| Formula | Space group | System | Theory | Remark | Result | measured |
|---|---|---|---|---|---|---|
| Fe2P-type Pt2Ge | P-62m | - | r2SCAN meta-GGA | - | density of states within about 0.4 eV of the Fermi level 0.221 states/eV per atom | - |
| MgHgS2 | Cm | - | WC | - | calculated band gap 1.49 eV | - |
| Ba2Ni3Ga | Pmm2 | - | PET-OMat-S (machine-learned potential) | without LO-TO splitting | highest zone-center phonon 221 cm-1 | - |
| In2SnBi2 | C2/m | - | r2SCAN meta-GGA | doubtful | formation energy 0.10 eV/atom | - |
| Ba4N2HI | R-3m | - | PET-OMat-S (machine-learned potential) | - | volume 28.7 Å³/atom | - |
| SrGa2Bi | P4/mmm | in the SrSn2Bi lattice | DFT (PBEsol) | doubtful | mean Fermi velocity 5.910 10⁵ m/s | - |
| Nb5Mo3 | P4/mmm | +1% (100) biaxial strain | OFR2 | - | density of states within about 0.2 eV of the Fermi level 0.831 states/eV per atom | - |
| Ta3W2Co | P4/mmm | - | SevenNet-l3i5 (machine-learned potential) | - | elastic constant C44 60.25 GPa; Poisson's ratio (Hill average) 0.400; longitudinal speed of sound in a polycrystal 4.372 km/s; transverse speed of sound in a polycrystal 1.785 km/s; elastic Debye temperature 238.1 K | - |
| TaIrCoAl | R3m | -1% (110) biaxial strain | r2SCAN meta-GGA | - | volume 14.1 Å³/atom | - |
| CsSrAlI6 | P312 | - | DFT (PBEsol) | - | bulk modulus 9 GPa | - |
| Nb2Mo3 | R-3m | external pressure of 6 GPa | HSEsol | without LO-TO splitting | highest zone-center phonon 270 cm-1 | - |
| Zn2CuAl | Cmmm | - | DFT (PBEsol) | without LO-TO splitting | highest zone-center phonon 306 cm-1 | - |
| Tb2O2S | P-3m1 | - | HISS | - | calculated band gap 0.00 eV | - |
| Cs2RbScF6 | Fm-3m | in the Cs2RbAlF6 lattice | GW (G0W0@r2SCAN) | - | calculated band gap 10.74 eV | - |
| NbTi2Mo5 | I4/mmm | - | DFT (PBEsol) | - | elastic constant C33 355.4 GPa; elastic constant C44 42.48 GPa; Poisson's ratio (Hill average) 0.377; longitudinal speed of sound in a polycrystal 5.816 km/s; transverse speed of sound in a polycrystal 2.586 km/s; elastic Debye temperature 348.5 K | - |
| NbMnRuIr | F-43m | +1% (111) biaxial strain | HSE12s | - | volume 15.2 Å³/atom | - |
| SnIn2GeN4 | I-42m | - | HISS | - | volume 14.7 Å³/atom | - |
| Sr3Sc2O5Te | P4/mmm | - | SevenNet-l3i5 (machine-learned potential) | - | formation energy -2.93 eV/atom | - |
| FePd2Cu | P4/mmm | -0.75% uniaxial strain along [001] | HSE06 hybrid DFT | doubtful: the cells may be in different spin or electronic states, so their differences needn't come from the stated change | lowest optical phonon at the zone centre (negative if imaginary) 88.59 cm⁻¹ | - |
| beta-ZrSi | - | -1.2% [010] uniaxial strain | HISS | - | calculated band gap 0.00 eV | unstrained ZrSi (phase not stated): band gap = 0 eV (metallic, no gap) |
| Ga2Al5Sb7 | R3m | - | DFT (PBEsol) | doubtful | mean electronic relative permittivity 13.64; mean lattice thermal conductivity at 300 K 27.17 W/(m K); lattice thermal conductivity across the c axis at 300 K 29.48 W/(m K); lattice thermal conductivity along the c axis at 300 K 22.54 W/(m K); mean lattice thermal conductivity at 300 K with a single isotope of each element 27.64 W/(m K); long-wavelength refractive index (mean over directions) 3.693 | - |
| Rb2AuCl | R-3m | - | DFT (PBEsol) | - | hole mass (harmonic mean over directions) 2.729 m_e; shear modulus (Hill average) 6.46 GPa; Young's modulus (Hill average) 16.75 GPa; elastic constant C11 21.23 GPa; elastic constant C12 7.44 GPa | - |
| B2 ZnMn | Pm-3m | - | DFT (PBEsol) | - | volume 12.7 Å³/atom | volume = 14.47 Å³/atom (diffraction) |
| Sc7InN8 | I4/mmm | - | DFT (PBEsol) | - | formation energy -1.77 eV/atom | - |
| HfZrCO | R3m | - | SevenNet-0 (machine-learned potential) | - | formation energy -1.72 eV/atom | - |
| Cd2Mg5O7 | R3m | - | Hartree-Fock | - | calculated smallest direct gap 10.37 eV | - |
| SrIn2Ag3 | P6/mmm | - | DFT (PBEsol) | - | resistivity at 300 K 24.9 μΩ cm | - |
| TaPt | Cmcm | - | HSE12s | doubtful: it includes the strain energy of another functional's geometry | energy relative to the P4/mmm structure 69.78 meV/atom | - |
| In4NPAs2 | R3m | -2% [1-100] uniaxial strain | r2SCAN meta-GGA | - | volume 24.2 Å³/atom | - |
| InAl4SbAs4 | R3m | -0.5% biaxial strain in the (11-20) plane | HSE06 hybrid DFT | - | lattice constant a 4.133 Å; lattice constant c 50.62 Å; density 4.269 g/cm³; mean distance to the nearest neighbour 2.488 Å; shortest distance from Sb to its first shell of neighbours 2.590 Å; longest distance from Sb to its first shell of neighbours 2.650 Å | - |
| GeSn3S7Se | P3m1 | - | TPSS | doubtful: it includes the strain energy of another functional's geometry | formation energy -0.34 eV/atom | - |
| KZnAs | P63/mmc | - | HSE06 hybrid DFT | - | calculated band gap 1.10 eV | - |